DFT results

PBEsol predicts that a neutral N vacancy (site 2 of 3) in Zr6CN3 in R3 (30-atom cell) has a near-Fermi-level density of states (DOS, window half-width ≈ 0.4 eV) of 0.607 states/eV per atom. r2SCAN predicts that the InAl$_{2}$AsSb$_{2}$(11$\bar{2}$0) surface in P3m1, trigonal (4.4 Å thick film) (remark: doubtful: it includes the strain energy of another functional's geometry) has a specific surface energy of 0.44 J/m². revPBE+D3(BJ) gives a 2D slab of ordered InSe$_{0.5}$S$_{0.5}$ in Cm, monoclinic (1-layer slab) a calculated band gap of 1.95 eV. revTPSS gives Ag substituting for Pd in PtPdSi in I-4m2 (1 in 8) a near-Fermi-level density of states (DOS, window half-width ≈ 0.4 eV) of 0.446 states/eV per atom. rev-vdW-DF2 predicts that the δ-HfN(001) surface (4.5 Å thick film) (remark: doubtful: it includes the strain energy of another functional's geometry) has a specific surface energy of 1.89 J/m². r2SCAN+D4 gives a 2D slab of skippenite (Bi$_{2}$Se$_{2}$Te) (1-layer slab) an ionisation energy of 6.17 eV. PBEsol predicts that the (100) surface of GeSi2C2Sn in Imm2 (4.7 Å film) has a near-Fermi-level density of states (DOS, window half-width ≈ 0.2 eV) of 0.356 states/eV per atom. r2SCAN predicts that a neutral Sn-on-Ge antisite (site 1 of 2) in Sn3Ge2SiN8 in Pm (28-atom cell) has an average outward breathing displacement of the defect's nearest neighbours of 0.144 Å and a maximum displacement of a host atom from its unrelaxed position of 0.174 Å. SevenNet-0 (machine-learned potential) predicts that ordered PdSi$_{0.5}$Ge$_{0.5}$ in Pmc2$_{1}$, orthorhombic has a cell volume per atom of 15.7 Å³ per atom. PBEsol gives intermetallic TaW$_{2}$Mo in C2/c, monoclinic a formation energy per atom of -0.08 eV/atom. r2SCAN predicts that the SnGeSi(11$\bar{2}$0) surface in P3m1, trigonal (d$_{slab}$ = 8.3 Å, hydrogen termination) has a conduction band minimum below the vacuum level of 3.40 eV. PBE+D3(BJ) predicts that Sb$_{2}$SeTe$_{2}$ in R3m, rhombohedral has a lattice constant a of 4.193 Å, a c lattice constant of 29.09 Å, a density of 6.496 g/cc, an avg. NN distance r$_{NN}$ of 2.953 Å and an average interlayer spacing of 9.698 Å. Measurements on InBi (P4/nmm) find a volume of 29.88 Å³/atom (diffraction). r2SCAN gives intermetallic InBi in Immm, orthorhombic a cell volume per atom of 29.9 Å³ per atom. PBE predicts that indium at the aluminum position (In$_\text{Al}$) (site 7 of 8) in intermetallic ScHf$_{3}$Al$_{12}$ in P4mm, tetragonal (1 of 24 replaced) has an energy of substitution of 0.51 eV. r2SCAN gives a sheet of WMoO6 in Pm (2 layers) (remark: doubtful) a conduction band minimum below the vacuum level of 8.11 eV. PBE+D3 gives the ordered Mg$_{0.5}$Zn$_{0.5}$O(11$\bar{2}$0) surface in P3m1, trigonal (9.8 Å thick film) a conduction band minimum below the vacuum level of 3.58 eV.